Computed values

LuFe2 (space group Fd-3m)
functional: DFT-PBEsol
theoretical density: 10.97 g/cm3
avg. NN distance rNN: 2.628 Å
unit cell dimension a: 7.029 Å
⟨dNN⟩ (Lu site, 16-fold coordination): 2.946 Å
experiment: a = 7.217 Å

SnCuO2 (space group P4mm)
functional: DFT (LDA)
remark: doubtful: it relaxed to a cell whose proportions differ from the given one's by over 8%
density of states within about 0.2 eV of the Fermi energy: 0.463 states/eV per atom
average electron speed at the Fermi level: 3.392 10⁵ m/s

GeSc2SeTe3 (space group Imm2)
functional: AM05
average volume per atom: 26.8 A^3/atom

TlGaSeTe (space group C2)
functional: AM05
remark: doubtful: it includes the strain energy of another functional's geometry
heat of formation: -0.27 eV/atom

PbTi2NbO6 (space group R32)
functional: DFT-PBE
average volume per atom: 12.0 A^3/atom

In2ScAlN4 (space group Cm)
functional: DFT-r2SCAN
minimum first-shell distance around Sc: 2.051 Å
longest Sc–X distance (X = first-shell neighbor): 2.161 Å

CaF2-type CoSi2, biaxially strained by -4.5% in the (001) plane
functional: GFN1-xTB (tight binding)
strain energy: 23.45 meV atom⁻¹
mean in-plane normal stress in the tension-positive convention: -5.704 GPa

hcp Ag, biaxially strained by +1.5% in the (0001) plane
functional: DFT-r2SCAN
lowest q = 0 optical phonon frequency ν_opt (minus sign if imaginary): 70.40 1/cm

InAlSeTe (space group P3m1), +0.8% biaxial strain in the (0001) plane
functional: rev-vdW-DF2
computed lowest direct band-gap energy E_dir: 0.364 eV

ordered Ba0.5Sr0.5F2 (space group P4/mmm)
functional: DFT-PBE
computed lowest direct band-gap energy E_dir: 6.611 eV

Li4Au2GaPb (space group R3m)
functional: WC
computed band-gap energy: 0.00 eV

Sc2InAl3Cd3O12 (space group Cm)
functional: SevenNet-0 (machine-learned potential)
remark: without LO-TO splitting
ω_max(Γ): 643 1/cm

Mo2S3Se (space group P3m1)
functional: MS2
remark: doubtful: it includes the strain energy of another functional's geometry
heat of formation: -0.84 eV/atom

wurtzite SnC (space group P63mc), -0.75% biaxial strain in the (0001) plane
functional: PET-MAD-S 1.6 (machine-learned potential)
strain energy: 1.909 meV atom⁻¹
mean in-plane normal stress in the tension-positive convention: -2.568 GPa

S (space group Pm-3m)
functional: PBE+D3(BJ)
VRH Poisson's ratio: 0.403
polycrystalline longitudinal elastic wave velocity vl: 6.063 km/s
isotropic aggregate VS: 2.449 km/s
elastic-constant Debye temperature TD: 324.6 K
experiment: S (amorphous, glassy): Poisson's ratio 0.379 (273 K); S (orthorhombic, Fddd): Debye temperature 165 K (0 to 10 K, calorimetric)

ordered Ge0.25Si0.75 (space group Pmn21), biaxially strained by +1.5% in the (010) plane
functional: GFN1-xTB (tight binding)
average volume per atom: 23.0 A^3/atom

PtPb3P2 (space group P1)
functional: DFT-r2SCAN
average volume per atom: 25.6 A^3/atom

MoNiSi4 (space group R-3m)
functional: DFT (LDA)
remark: doubtful: it includes the strain energy of another functional's geometry
heat of formation: -0.24 eV/atom

Pb2TiHfO6 (space group P4/mmm)
functional: rSCAN
remark: doubtful
CBM effective mass: 0.79 m0

TaReS2Se2 (space group R3m)
functional: revTPSS
density of states within about 0.2 eV of the Fermi energy: 0.656 states/eV per atom

normal spinel Mg2SnO4 (space group Fd-3m)
functional: DFT-PBEsol
unit cell dimension a: 8.582 Å
theoretical density: 4.861 g/cm3
avg. NN distance rNN: 2.003 Å
experiment: a = 8.639 Å (spinel), density 4.74 g/cm³

ordered BeTe0.25Se0.75 (space group P-43m)
functional: DFT-PBE
average volume per atom: 18.7 A^3/atom

WTe2, free-standing 2D crystal, uniaxial ΔL/L0 = +1.6% along the in-plane direction orthogonal to a shortest lattice vector
functional: HSE06@PBE
IP: 4.79 eV

CsBe3NiF9 (space group P-6c2)
functional: PBE+U
heat of formation: -3.27 eV/atom

ZnSnSSe (space group P3m1)
functional: DFT (LDA)
heat of formation: -0.49 eV/atom

InNO4 (space group P3121)
functional: DFT-r2SCAN
CBM effective mass: 0.33 m0

CdCuO2 (space group P3m1), under uniaxial strain of +2.4% in the [0001] direction, other dimensions fixed
functional: DFT-PBEsol
avg. NN distance rNN: 2.036 Å
minimum first-shell distance around O: 1.923 Å
longest O–X distance (X = first-shell neighbor): 2.224 Å

AlAg (space group C2/m), biaxially strained by +1% in the (100) plane
functional: PBE+D4
density of states within about 0.2 eV of the Fermi energy: 0.351 states/eV per atom
average electron speed at the Fermi level: 9.607 10⁵ m/s
strain energy: 1.127 meV atom⁻¹
mean in-plane normal stress in the tension-positive convention: 0.954 GPa

RbLiTa2O6 (space group R3m)
functional: MACE-MPA-0 (machine-learned potential)
incompressibility: 135 GPa

wurtzite BN
functional: GW (G₀W₀@PBE)
computed band-gap energy: 6.74 eV
experiment: BN (h-BN, P63/mmc): band gap 6.1 eV

2H-Si, biaxially strained by +0.5% in the (10-10) plane
functional: DFT-PBE
hole eff. mass (directional harmonic avg.): 0.259 m0
strain energy: 0.652 meV atom⁻¹
mean in-plane normal stress in the tension-positive convention: 1.023 GPa
experiment: unstrained Si (Fd-3m): hole mass 0.537 m_e

TiGe (space group P63/mmc)
functional: MACE-MPA-0 (machine-learned potential)
lowest q = 0 optical phonon frequency ν_opt (minus sign if imaginary): 85.06 1/cm